Simulation summary

At the WC level, BaSrWAlO₆ (F-43m, #216) shows an average volume per atom of 12 Å^3/atom.
According to HISS, CaZr₂Ag₂ (I4/mmm, #139) has an average volume per atom of 25 Å^3/atom.
At the DFT-PBEsol level, PbF2 (Fm-3m) shows an average volume per atom of 17 Å^3/atom. In the lab, it shows a volume of 17.46 Å³/atom (diffraction).
According to DFT (r2SCAN), NaLiAgAs (F-43m, #216) has an average volume per atom of 17 Å^3/atom.
According to hybrid DFT (HSE06), TaAsO₅ (P4/nmm, #129) (-2.4% uniaxial strain along [110]) has an average volume per atom of 13 Å^3/atom.
At the DFT (r2SCAN) level, VMo2CrO6 (R3) (at 4 GPa) shows an average volume per atom of 10 Å^3/atom.
According to WC, ZnCd₂HgS₄ (P-42m, #111) has an average volume per atom of 23 Å^3/atom.
At the DFT (r2SCAN) level, In2Ga2S5Se (C2) (-3% uniaxial strain along [100]) shows an average volume per atom of 21 Å^3/atom.
At the MACE-MPA-0+D3(BJ) (machine-learned potential) level, dolomite-type CdMgC2O6 (R-3) shows an average volume per atom of 11 Å^3/atom. Experiment gives CdMgC2O6 (R-3) a volume of 10.30 Å³/atom (diffraction).
At the r2SCAN-L level, half-Heusler HfIrSb shows an average volume per atom of 21 Å^3/atom.
According to DFT (r2SCAN), Ba₂ZrTiO₆ (Fm-3m, #225) (+0.75% uniaxial strain along [111]) has an average volume per atom of 14 Å^3/atom.
According to DFT-PBEsol, InAl3As4 (Amm2) has an average volume per atom of 24 Å^3/atom.
At the DFT (r2SCAN) level, MoNi (Pmma, #51) shows an average volume per atom of 13 Å^3/atom.
According to r2SCAN-L, ZnCN₂ (zinc cyanamide) (I-4m2, #119) has an average volume per atom of 13 Å^3/atom. When ZnCN2 (I-42d) is measured, the volume is 13.16 Å³/atom (293 K, diffraction).
At the r2SCAN+SOC level, SrCaLa₄In₂N₂ (I4/mmm, #139) (+1.2% uniaxial strain along [110]) shows an average volume per atom of 27 Å^3/atom.
At the hybrid DFT (HSE06) level, CrB-type YGe (-0.8% biaxial strain in the (001) plane) shows an average volume per atom of 22 Å^3/atom.
At the DFT (LDA) level, TaNbSi3C5 (P3m1) (at 4.5 GPa) shows an average volume per atom of 11 Å^3/atom.
At the BEEF-vdW level, Ta₃Cu₂ (I4/mmm, #139) shows an average volume per atom of 16 Å^3/atom.
At the DFT-PBEsol level, Ga₂AlP₃ (P6₃mc, #186) shows an average volume per atom of 20 Å^3/atom.
At the r2SCAN+SOC level, Pd₄CuGaAs (P4/mmm, #123) shows an average volume per atom of 15 Å^3/atom.
According to PET-OMat-S (machine-learned potential), C15 NbCr₂ (-2.4% uniaxial strain along [110]) has an average volume per atom of 14 Å^3/atom. Experimentally, unstrained NbCr2 (Fd-3m) has a volume of 14.13 Å³/atom (diffraction).
According to r2SCAN+rVV10, WHf3Se8 (P-6m2) has an average volume per atom of 24 Å^3/atom.
According to rev-vdW-DF2, SrY₂F₈ (C2/m, #12) has an average volume per atom of 13 Å^3/atom.
At the DFT-PBEsol level, Rb₄AlGa₃Si₂Ge₂ (Imm2, #44) shows an average volume per atom of 29 Å^3/atom.
At the vdW-DF2 level, NbAu₄ (I4/m, #87) shows an average volume per atom of 20 Å^3/atom.
At the hybrid DFT (HSE06) level, Y₂Ag₃AuIn₂ (P-4m2, #115) shows an average volume per atom of 21 Å^3/atom.
At the hybrid DFT (HSE06) level, YScGe₂O₇ (C2, #5) (-1.6% biaxial strain in the (001) plane) shows an average volume per atom of 13 Å^3/atom.
At the DFT-PBEsol level, Ba₂LaRuO₆ (R-3, #148) (+1% uniaxial strain along [11-20]) (remark: not the ground state) shows an average volume per atom of 15 Å^3/atom. When unstrained Ba2LaRuO6 (P-1) is measured, the volume is 15.59 Å³/atom (diffraction).
According to DFT-PBEsol, SrLa₂O₄ (Cmcm, #63) has an average volume per atom of 17 Å^3/atom.
According to GFN1-xTB (tight binding), Pd (palladium) has an average volume per atom of 16 Å^3/atom. Experiment gives it a volume of 14.75 Å³/atom (diffraction).
According to DFT (r2SCAN), kesterite CZTSe has an average volume per atom of 23 Å^3/atom. When Cu2ZnSnSe4 (I-42m) is measured, the volume is 22.93 Å³/atom (diffraction).
According to DFT-PBEsol, MoIr5 (Cmmm) (at 8 GPa) has an average volume per atom of 14 Å^3/atom.